DFT results

double perovskite Ba2MgTeO6 by HSE06 => calculated band gap Eg 4.07 eV
Sr2Mg2Au2Si3Ge (C2) by HSE06 => calculated band gap Eg 0.00 eV
Ti3Mo4 intermetallic (R-3m) by r²SCAN => ΔEf -0.11 eV/atom
copper aluminium diselenide (P4_2/m) by rVV10 => atomic volume 26.1 Å^3/atom [expt.: CuAlSe2 (I-42d): volume = 21.54 Å³/atom (diffraction)]